We ran AM05 on FeTe (No. 63) and found that its formation energy per atom is 0.2 eV atom⁻¹.
We ran r²SCAN on CrRu3 (Pm-3m) and found that its V/N is 13 Å³/atom.
We ran optPBE-vdW on BaInP (P63/mmc) (on the lattice of BaAgP) and found that its electronic density of states near the Fermi level (within about 0.2 eV) is 0.396 states/eV per atom.
When SnPb<sub>6</sub>SSe<sub>6</sub> (No. 160) is calculated with MACE-MPA-0 (machine-learned potential), the single-crystal elastic constant C44 is 32.22 GPa, the Hill-averaged Poisson ratio is 0.291, the longitudinal acoustic velocity (polycrystalline average) is 3.123 km/s, the transverse sound velocity v<sub>t</sub> of the polycrystalline aggregate is 1.696 km/s and the Θ<sub>D</sub> (elastic) is 182.5 K.
When SrO<sub>2</sub> (No. 62) (-1.6% biaxial strain parallel to (001)) is calculated with r²SCAN, the V/N is 17 Å³/atom. Measurements on unstrained SrO2 (I4/mmm) find a volume of 13.76 Å³/atom (diffraction).
When Sn<sub>3</sub>Hg<sub>3</sub>S<sub>2</sub>Te<sub>4</sub> (No. 99) is calculated with GGA-PBEsol, the electronic density of states near the Fermi level (within about 0.4 eV) is 0.342 states/eV per atom.
We ran rVV10 on C<sub>14</sub>H<sub>12</sub>N<sub>2</sub>S<sub>4</sub> (No. 2) (at 8 gigapascals) and found that its a is 3.624 Å, its b is 8.298 Å, its c-axis length is 9.823 Å, its density ρ is 1.995 g/cm³, its average nearest-neighbor distance is 1.199 Å and its shortest C–neighbor distance in the first coordination shell is 1.081 Å.
We ran B3PW91 on Cd<sub>2</sub>Pb<sub>2</sub>SSe<sub>3</sub> (No. 8) and found that its calculated energy band gap is 1.3 eV.
When GaFe<sub>6</sub>Ge (No. 123) is calculated with TM, the V/N is 12 Å³/atom.
When B1 InP is calculated with LDA, the electronic density of states near the Fermi level (within about 0.2 eV) is 0.520 states/eV per atom and the average v<sub>F</sub> is 7.784 10⁵ m/s.
When GaNbO4 (Cmmm) is calculated with r²SCAN, the calculated energy band gap is 2.0 eV.
We ran LDA on MoWTa<sub>2</sub>Se<sub>8</sub> (No. 187) (under uniaxial strain of +1.6% in the [11-20] direction) and found that its electronic density of states near the Fermi level (within about 0.4 eV) is 0.360 states/eV per atom.
We ran GW (G₀W₀@PBE) on Ca<sub>2</sub>AsI (No. 156) (+3.38% [0001]/[1-100] shear strain) and found that its calculated energy band gap is 2.9 eV.
We ran MACE-MPA-0 (machine-learned potential) on Ga<sub>2</sub>MgSr<sub>2</sub>As<sub>4</sub> (No. 12) (+3% [100]/[010] shear strain) and found that its strain energy per atom is 1.331 meV per atom and its shearing stress (τ) is 0.586 GPa.
When HfKTe<sub>2</sub> (No. 160) is calculated with GGA-PBEsol, the bulk modulus B is 38 GPa.
We ran SevenNet-l3i5 (machine-learned potential) on Pt<sub>2</sub>PdCo<sub>5</sub> (No. 160) and found that its V/N is 13 Å³/atom.
When Cu<sub>3</sub>Ni<sub>4</sub>Co (No. 65) is calculated with HSE (remark: doubtful: it relaxed to a cell whose proportions differ from the given one's by over 8%), the formation energy per atom is 0.0 eV atom⁻¹.
We ran r²SCAN on In3Ga4AlSb8 (Pm) and found that its density ρ is 5.382 g/cm³, its average nearest-neighbor distance is 2.694 Å, its a is 7.334 Å, its b is 4.441 Å, its c-axis length is 15.39 Å and its angle between the a and c axes of the conventional cell is 90.00 deg.
When GdCaSeS (No. 99) is calculated with HSE (remark: not the ground state), the formation energy per atom is -2.1 eV atom⁻¹.
We ran rSCAN on Zr5Te4 (I4/m) (+1.6% biaxial strain in the (001) plane) and found that its calculated energy band gap is 0.0 eV.
When V<sub>2</sub>Sc<sub>2</sub>O<sub>7</sub> (No. 12) (↑↓↑↓ spin stacking of (110) planes) is calculated with SOGGA, the electronic density of states near the Fermi level (within about 0.4 eV) is 0.522 states/eV per atom, the max. atomic spin moment m<sub>s</sub> is 0.000 μB and the energy relative to the ferromagnetically initialized configuration is 209.8 meV per V atom.
When ZrHfI<sub>4</sub>Cl<sub>2</sub> (No. 5) (+2% biaxial strain parallel to (001)) is calculated with LDA, the calculated energy band gap is 0.0 eV.
When Ga<sub>6</sub>NP<sub>4</sub>As (No. 156) is calculated with GGA-PBEsol, the single-crystal elastic constant C44 is 45.16 GPa, the Hill-averaged Poisson ratio is 0.271, the empirical Vickers hardness estimate is 7.115 GPa, the longitudinal acoustic velocity (polycrystalline average) is 5.716 km/s, the transverse sound velocity v<sub>t</sub> of the polycrystalline aggregate is 3.204 km/s and the Θ<sub>D</sub> (elastic) is 397.7 K.
We ran HSE on Na3SiTe3 (C2/m) and found that its calculated minimum vertical band gap is 2.324 eV.
When InCo<sub>2</sub>Zr (No. 225) is calculated with OFR2, the net magnetic moment μ is 0.3 μB per atom.
When Ir<sub>13</sub>Mn<sub>3</sub> (No. 38) is calculated with LDA (remark: not the ground state), the electronic density of states near the Fermi level (within about 0.4 eV) is 1.040 states/eV per atom, the spin polarisation near the Fermi level is 7.22 % and the max. atomic spin moment m<sub>s</sub> is 2.334 μB.
We ran r²SCAN on Bi<sub>2</sub>Si<sub>3</sub>O<sub>9</sub> (No. 176) (at 6 gigapascals) and found that its calculated energy band gap is 4.2 eV.
We ran rev-vdW-DF2 on Mo<sub>3</sub>HfS<sub>6</sub>Te<sub>2</sub> (No. 156) and found that its V/N is 21 Å³/atom.
When GaBr<sub>2</sub> (No. 12) (at 6 gigapascals) is calculated with rev-vdW-DF2, the photon energy at which the absorption coefficient reaches 10 μm⁻¹ is 2.848 eV, the R(589 nm) is 20.91 %, the refractive index n (λ = 589 nm) is 2.685, the Im(ñ) at 589 nm is 0.001, the refractive index n (λ = 193 nm) is 2.128 and the Im(ñ) at 193 nm is 1.392.
We ran HSE on Li<sub>3</sub>RbS<sub>2</sub> (No. 12) (+0.75% biaxial strain parallel to (100)) and found that its calculated minimum vertical band gap is 4.159 eV, its strain energy per atom is 0.207 meV per atom and its avg. in-plane stress (+ = tension) is 0.341 GPa.
We ran GAM on SrAuCu4 (P-6m2) and found that its electronic density of states near the Fermi level (within about 0.2 eV) is 0.436 states/eV per atom.
When SiS<sub>2</sub> (No. 137) is calculated with B3PW91, the calculated minimum vertical band gap is 3.392 eV.